Calculated properties

Within v2-sregTM, a (100)-oriented surface of palladium sulfide (Pd₃S) [Cmcm, no. 63] (11.0 Å slab) is found to have a calculated band gap of 0.00 eV. Within DFT-HSE06, a (110)-oriented surface of barium zirconium tungsten nitride (BaZrWN₄) [P2₁/m, no. 11] (8.0 Å slab) (remark: doubtful: the cells may differ in a second way, such as a distortion that only some of them made, so their differences needn't come from the stated change) is found to have a calculated band gap of 2.79 eV. Within PBEsol+SOC, beta-Sn [I41/amd] is found to have a calculated band gap of 0.00 eV. When it is measured, the band gap is 0 eV (a metal, no gap). A (110)-oriented slab of manganese bismuth oxide (MnBiO₄) (thickness t ≈ 8 Å (ordered-cell indices), Se substitution at the outermost O sites) was studied in DFT-HSE06, where its calculated band gap equals 0.00 eV. A 2D sheet of niobium selenide (NbSe₅) [Cmcm, no. 63] (N = 3 layers) was studied in HSE06+D3(BJ), where its calculated band gap equals 0.00 eV. Within DFT-HSE06, rock-salt SrS [Fm-3m] is found to have a calculated band gap of 3.47 eV. Experimentally, SrS (Fm-3m) has a band gap of 4.1 eV (298 K). cobalt indium sulfide (Co₄InS₈) [F4̄3m, no. 216] was studied in DFT-HSE06, where its calculated band gap equals 0.00 eV. A (100)-oriented surface of vanadium silver oxide (V₂AgO₆) [P1̄, no. 2] (3.5 Å slab) was studied in DFT-HSE06, where its calculated band gap equals 1.45 eV. Within DFT-HSE06, a (100)-oriented surface of lithium gadolinium oxide (LiGdO₂) [Pnma, no. 62] (11.3 Å slab) is found to have a calculated band gap of 4.65 eV. Within DFT-HSE06, MgCd₂S₂Te [Cm, no. 8] is found to have a calculated band gap of 1.00 eV. Within HSE06+D3(BJ), zirconium tin titanium telluride (Zr₂SnTiTe₈) [C2/m, no. 12] is found to have a calculated band gap of 0.00 eV. the Pd-Ni-Zn compound Pd₂Ni₂Zn₃ [R3̄m, no. 166] was studied in HSEsol, where its calculated band gap equals 0.00 eV. Within DFT-PBEsol, the Ba-Au-In compound BaAu₃In₃ [Pmmn, no. 59] is found to have a calculated band gap of 0.00 eV. A (010)-oriented surface of gold copper germanide (Au₈CuGe₂) [C2/m, no. 12] (16.0 Å slab) was studied in HISS, where its calculated band gap equals 0.00 eV. Within HSE12s, a 2D sheet of tin(IV) sulfide [R3̄m, no. 166] (N = 2 layers) is found to have a calculated band gap of 2.43 eV. Experimentally, SnS2 (P-3m1) has a band gap of 2.27 eV (monolayer). A (101̄0)-oriented surface of Hf-In compound Hf₅In [P6̄2m, no. 189] (18.8 Å slab) was studied in HSE12, where its calculated band gap equals 0.00 eV. A (110)-oriented surface of yttrium niobium iridium antimonide (YNbIr₂Sb₂) [Pmn2₁, no. 31] (8.0 Å slab) was studied in DFT-HSE06, where its calculated band gap equals 0.48 eV. SnPb₅SeTe₅ [Pm, no. 6] was studied in AM05, where its calculated band gap equals 0.44 eV. Within DFT-HSE06, a (11-20) film of Ba5Sr2 (about 10 Å thick ({110} on the underlying cubic axes), with K for the outermost Ba) is found to have a calculated band gap of 0.00 eV. Within DFT-HSE06, the (001) surface of Rh3Ni2CuAl6 [C2/m] (18.7 Å film) is found to have a calculated band gap of 0.00 eV. the Zr-Ru-Co-Ga compound ZrRuCoGa [F4̄3m, no. 216] was studied in DFT-HSE06 (remark: doubtful), where its calculated band gap equals 0.34 eV. Within DFT (LDA), a (100)-oriented surface of Ti-Pd-In compound Ti₂Pd₂In [P4/mbm, no. 127] (3.7 Å slab) is found to have a calculated band gap of 0.00 eV. Within r2SCAN+SOC, silver zinc gallium selenide (AgZnGaSe₃) [Cm, no. 8] is found to have a calculated band gap of 0.50 eV. Within DFT-HSE06, a (101̄1)-oriented surface of Zr-Mn compound Zr₆Mn₇ [R3̄m, no. 166] (12.5 Å slab) is found to have a calculated band gap of 0.00 eV. Within vdW-DF3-opt1, a 2D sheet of GaAlSeS [P3m1, no. 156] (N = 4 layers) is found to have a calculated band gap of 0.19 eV. InAl₂NP₂ [Imm2, no. 44] was studied in TPSS, where its calculated band gap equals 1.00 eV. Within DFT-HSE06, the Ba-Au-Sn compound Ba₂Au₂Sn [Immm, no. 71] is found to have a calculated band gap of 0.00 eV. Within HSE12, CaEuPBr [P2/m, no. 10] is found to have a calculated band gap of 1.07 eV. Within DFT-r2SCAN, a (010)-oriented surface of Fe-Co compound Fe₄Co [Fmmm, no. 69] (5.9 Å slab) is found to have a calculated band gap of 0.00 eV. Within DFT-HSE06, the Pd-Ni-Zn-In compound PdNiZnIn [F4̄3m, no. 216] is found to have a calculated band gap of 0.00 eV. Within HISS, iron cobalt palladium boride (FeCo₄Pd₃B₈) [P1, no. 1] is found to have a calculated band gap of 0.00 eV. Within HSE12+SOC, a (010)-oriented surface of platinum silicide (PtSi₂) [Pnnm, no. 58] (12.0 Å slab) is found to have a calculated band gap of 0.00 eV.